cubic HfPt2Sn (Fm-3m, cubic)
functional: DFT-LDA
V/N: 17.3 Å³/atom

cubic lanthanum dihydride, +3% biaxial strain parallel to (001), zero out-of-plane strain
functional: PBE+SOC
density of states within about 0.2 eV of the Fermi energy: 0.338 states/eV per atom
average Fermi velocity: 4.840 10⁵ m/s

trigonal Hf2CO (P-3m1, trigonal)
functional: DFT (PBEsol)
bulk resistivity × MFP, basal plane: 28.88 10⁻¹⁶ Ω m²
ρ0 × λ (∥ c): 12.12 10⁻¹⁶ Ω m²
νH: 0.255
polycrystalline P-wave velocity: 5.446 km/s
isotropic aggregate VS: 3.122 km/s
Debye temperature from elastic constants: 451.6 K

TaN (P63/mmc)
functional: DFT (r2SCAN)
ρ0 × λ (∥ c): 16.62 10⁻¹⁶ Ω m²
E − E(WC-type): 271.3 meV per atom

trigonal TaNbC (P3m1, trigonal)
functional: AM05+SOC
computed bandgap energy: 0.00 eV

BaMg2Sb2 (P-3m1)
functional: LAK
V/N: 33.6 Å³/atom
experiment: volume 31.92 Å³/atom (diffraction)

rock-salt NaCl (Fm-3m), -1.6% uniaxial strain along [110]
functional: DFT (PBEsol)
V/N: 21.7 Å³/atom
experiment: unstrained NaCl (Fm-3m): volume 22.19 Å³/atom (diffraction)

D022 VAl3 (I4/mmm), +1% biaxial strain in the (001) plane
functional: MACE-MPA-0 (machine-learned potential)
V/N: 14.5 Å³/atom

rosiaite (lead metaantimonate), (0001) biaxial strain, ε = +2%
functional: HSE06@PBE
computed bandgap energy: 2.76 eV
experiment: unstrained PbSb2O6 (P-31m): band gap 3.54 eV (powder, UV-vis diffuse reflectance)

NaInO2 (R-3m), -2.25% uniaxial strain along [0001]
functional: DFT (PBEsol)
mean strain normal to the load axis: 0.363 %

cubic Sc3BSn (Pm-3m, cubic), keeping the Sc3BPb lattice
functional: DFT-LDA
computed bandgap energy: 0.00 eV

cubic Tl2NaRhF6 (Fm-3m, cubic)
functional: vdW-DF-cx
average electron effective mass: 0.97 m_0